{"formula": "In3GaS4", "case": "free-standing 2D crystal, +0.5% biaxial strain in its plane", "xc": "PBEsol", "remark": "doubtful", "shortest distance from Ga to its first shell of neighbours [Å]": 2.356}
{"formula": "chalcopyrite CuBS2", "case": "-1.2% biaxial strain in the (001) plane", "xc": "PBEsol", "lattice constant a [Å]": 4.887, "lattice constant c [Å]": 9.128, "density [g/cm³]": 4.220, "mean distance to the nearest neighbour [Å]": 2.007, "shortest distance from S to its first shell of neighbours [Å]": 1.934, "longest distance from S to its first shell of neighbours [Å]": 1.934, "experiment": "unstrained CuBS2 (I-42d): a = 5.044, c = 8.947 Å (powder X-ray diffraction)"}
{"formula": "3R-moly disulfide", "case": "+2.25% biaxial strain in the (0001) plane, other dimensions held", "xc": "GFN1-xTB (tight binding)", "remark": "doubtful: it relaxed to a cell whose proportions differ from the given one's by over 8%", "lowest optical phonon at the zone centre (negative if imaginary) [cm⁻¹]": 228.8}
{"formula": "AgPbAs", "sg": "P42/mmc, tetragonal", "xc": "SevenNet-l3i5 (machine-learned potential)", "remark": "without LO-TO splitting", "highest zone-center phonon frequency [cm⁻¹]": 238}
{"formula": "LuAlTa2O8", "sg": "P2, monoclinic", "xc": "PBEsol", "volume [Å³ per atom]": 11.2}
{"formula": "Na2Bi2S3Te", "sg": "Cm", "case": "+1.6% uniaxial strain along [100]", "xc": "PBE0@PBE", "theoretical band gap [eV]": 2.38}
{"formula": "Ti3W4", "sg": "Fmmm, orthorhombic", "case": "+1.6% uniaxial strain along [001], other dimensions held", "xc": "PBEsol", "density of states within about 0.2 eV of the Fermi level [states/eV per atom]": 1.221}
{"formula": "α-molybdenum(IV) telluride", "case": "+2.4% uniaxial strain along [1-100]", "xc": "rVV10", "remark": "doubtful", "mean electron effective mass [electron masses]": 0.58}
{"formula": "tetragonal barium dioxide", "case": "+1.8% shear strain between [001] and [100]", "xc": "PBE", "hole mass (harmonic mean over directions) [m_e]": 2.912, "energy relative to the unstrained cell [meV/atom]": 0.462, "shear stress [GPa]": 0.521}
{"formula": "chalcopyrite CuInS2", "sg": "I-42d", "case": "-2% biaxial strain in the (001) plane", "xc": "PBE", "theoretical band gap [eV]": 0.00, "experiment": "unstrained CuInS2 (I-42d): band gap = 1.55 eV (bulk)"}
{"formula": "MgAg", "sg": "R-3m, rhombohedral", "case": "-1.5% biaxial strain in the (0001) plane", "xc": "r²SCAN+D4", "theoretical band gap [eV]": 0.00, "experiment": "unstrained MgAg (Pm-3m): band gap = 0 eV (metallic, no gap)"}
{"formula": "LiCaBi", "sg": "F-43m", "xc": "revPBE", "volume [Å³ per atom]": 32.8}
{"formula": "Hf2ZrTiO8", "sg": "Pmm2, orthorhombic", "case": "+3% uniaxial strain along [100], other dimensions held", "xc": "PBE", "remark": "doubtful", "energy relative to the unstrained cell [meV/atom]": 11.14}
{"formula": "β-cristobalite SiO2", "sg": "I-42d", "case": "+0.5% biaxial strain in the (001) plane", "xc": "PBE+D4", "volume [Å³ per atom]": 14.4, "experiment": "unstrained SiO2 (P3221): volume = 12.54 Å³/atom (diffraction)"}
{"formula": "OsGe", "sg": "P213, cubic", "case": "on the lattice of OsSi", "xc": "r²SCAN", "remark": "without LO-TO splitting", "highest zone-center phonon frequency [cm⁻¹]": 339}
{"formula": "Tl3PBr6", "sg": "Fm-3m, cubic", "xc": "PBE", "volume [Å³ per atom]": 36.1}